1. RbBiTe₂ (P6₃/mmc): GGA-PBEsol calculated direct band gap 1.272 eV
2. cubic GaN: PBEsol+SOC calculated direct band gap 1.495 eV; vs measured: band gap = 3.3 eV (zincblende, 0 K, direct)
3. SrCaTi₂O₆ (Cmcm), -1% biaxial strain parallel to (001): GGA-PBEsol calculated direct band gap 2.052 eV
4. WMo3S3Se5 (P3m1): HSEsol calculated direct band gap 1.707 eV
5. matlockite-type BaFBr (P4/nmm): HSE06@PBE calculated direct band gap 5.979 eV; vs measured: band gap = 8.3 eV (excitation spectrum threshold)
6. Zn₃TeO₆ (R3), -3.6% biaxial strain parallel to (0001): HSE06@PBE calculated direct band gap 3.190 eV
7. W3MoS12 (P4): PBE+U calculated direct band gap 0.899 eV
8. gamma-InSe (R3m): PBE+D3(BJ) calculated direct band gap 0.295 eV; vs measured: smallest direct gap = 1.35 eV (rhombohedral)
9. stannite Cu₂ZnSnSe₄, -0.8% biaxial strain parallel to (001): HSE calculated direct band gap 0.615 eV; vs measured: unstrained Cu2ZnSnSe4 (kesterite, I-4): band gap = 1.0 eV (approximate value)
10. MgF₂ (P3₁21): r2SCAN0 calculated direct band gap 9.859 eV; vs measured: MgF2 (P42/mnm): band gap = 12.4 eV (reflectance)
11. SiGe₃N₄O₂ (P1), -1.6% axial strain in the [010] direction: PBE0@PBE calculated direct band gap 5.446 eV
12. Ga2Al2PAs3 (P-4m2), +1% biaxial strain in the (001) plane, other dimensions held: DFT-LDA calculated direct band gap 0.969 eV
13. MgBi₂SnO₆ (Cm), at 2.5 GPa: r²SCAN calculated direct band gap 3.486 eV
14. GaAlN₂ (P3m1): HSEsol calculated direct band gap 3.969 eV
15. MgS (P6₃mc), at 6 GPa: HSE06@PBE calculated direct band gap 4.962 eV
16. H₄NF Ih, +1% biaxial strain parallel to (0001): GW (G0W0@PBE) calculated direct band gap 10.04 eV